DFT results

BaAg2O2 (barium silver oxide) [I4_1/amd] was studied in HSEsol, where its calculated direct band gap equals 3.11 eV, its bandgap calculated with spin–orbit coupling (SOC) equals 2.97 eV, its density equals 7.11 g/cm^3 and its energy above the convex hull of competing phases equals 42 meV/atom. The (100) surface of ZrTi7N8 [Fm-3m] was studied in DFT (r2SCAN) (remark: on the TiN side of (100), O next to Ti, H to N), where its r2SCAN final-state (FS) energy of H2O split into neighbouring adsorbates equals -0.74 eV. Within DFT (r2SCAN), YPt2Si2 (yttrium platinum silicide) [P4/nmm] is found to have a rigidity modulus of 42 GPa and a modulus of elasticity of 117 GPa. Within DFT-PBEsol, the (1 1 6) face of CaPd2Ag intermetallic [I4/mmm] is found to have a work function of 3.58 eV. TlPrS2 (thallium praseodymium sulfide) [R-3m] was studied in a search for surface states (r²SCAN+rVV10) (remark: 4f levels left out), where its calculated band gap narrowing due to unoccupied surface states equals 0.00 eV, its calculated intrusion of filled surface bands into the bulk gap equals 0.00 eV and its calculated total in-gap energy width of surface states equals 0.00 eV. MgNb2O6 (magnesium niobium oxide) [P2_1/c] was studied in DFT (r2SCAN), where its average volume per atom equals 11.5 Å^3/atom. As measured, MgNb2O6 (Pbcn) has a volume of 11.31 Å³/atom (diffraction). Within DFT (r2SCAN), SrCu2Sb2 (strontium copper antimonide) [C2/m] is found to have a magnetic moment per atom of 0.00 μB/atom. Fe2Co3Ga intermetallic [P-3m1] was studied in DFT (r2SCAN), where its E_f equals -0.25 eV/atom. Within r²SCAN+rVV10, BeSiSb2 [I-42d] is found to have a rigidity modulus of 45 GPa and a modulus of elasticity of 109 GPa. Within DFT (r2SCAN), GaCu2BO4 [I-4] is found to have a magnetic moment per atom of 0.00 μB/atom. MgSb2O6 [P4_2/mnm] was studied in G0W0 with the Bethe-Salpeter equation (from r²SCAN), where its calculated optical gap E_opt from G_0W_0 plus the Bethe-Salpeter equation equals 3.58 eV, its G0W0-BSE energy of the first direct exciton equals 3.58 eV and its calculated exciton binding energy included in the optical gap equals 0.29 eV. Experiment gives it a band gap of 4.05 eV (powder, UV-vis diffuse reflectance). LiInCr4S8 (lithium indium chromium sulfide) [F-43m] was studied in r²SCAN+U, where its average volume per atom equals 19.0 Å^3/atom. a C49 TiSi2(1 3 1) slab (sites: 2) was studied in RPA, on RPBE's structures, where its adsorption energy of CO in the random phase approximation equals -1.01 eV. LuNiGa4 [Cmcm] was studied in DFT (r2SCAN), where its average volume per atom equals 16.3 Å^3/atom. Within r²SCAN, at 300 K with vibrations, LN-type SnZnO3 is found to have a mean atomic volume at T = 300 K (r²SCAN, lattice vibrations included) of 11.36 Å^3/atom. A Zn interstitial defect in HgAg2GeTeS3 [Cm] was studied in the study of a defect (r²SCAN+rVV10, against HSE06's band edges), where its defect formation energy E_f (EF at midgap, most favorable chemical potentials) equals 1.49 eV and its interstitial E_f at EF = Eg/2 (elemental chemical potential) equals 0.02 eV. Within r²SCANh, NaAlTe2 (sodium aluminum telluride) [I4/mcm] is found to have a calculated direct band gap of 2.28 eV, a bandgap calculated with spin–orbit coupling (SOC) of 2.20 eV, a density of 4.32 g/cm^3 and an energy above the convex hull of competing phases of 12 meV/atom. Within r²SCAN+rVV10, MgPdF6 (magnesium palladium fluoride) [R-3] is found to have a K0 of 47 GPa. Within DFT (r2SCAN), ScPd4In3 [I4/mmm] is found to have a rigidity modulus of 41 GPa and a modulus of elasticity of 113 GPa. GaSnO4B [Pnma] was studied in hybrid DFT (HSE06), where its calculated direct band gap equals 4.06 eV and its bandgap calculated with spin–orbit coupling (SOC) equals 3.95 eV. Within HSE06, as a correction to r²SCAN+rVV10, a GaNaGeS4(1 1 0) slab [I-4] (remark: from the mean of two faces 0.6 eV apart; a learned potential puts a cut that couldn't be used 0.10 J/m² lower) is found to have an IP (HSE06, most stable facet) of 7.33 eV and an E_vac − EC (HSE06) of 3.39 eV. Within DFT (r2SCAN), the (1 1 0) face of SrTi2Nb2O6 (strontium titanium niobium oxide) [P4/mmm] is found to have a work function of 3.24 eV. SrSi2 (strontium silicide) [Pnma] (elements: metals) was studied in r²SCAN+rVV10 (remark: another defect is cheaper), where its minimum swap energy ΔE_swap over pairs of unlike atoms equals 2.82 eV. Within hybrid DFT (HSE06), CsAsSe3 [P21] is found to have a calculated direct band gap of 2.15 eV and a bandgap calculated with spin–orbit coupling (SOC) of 2.06 eV.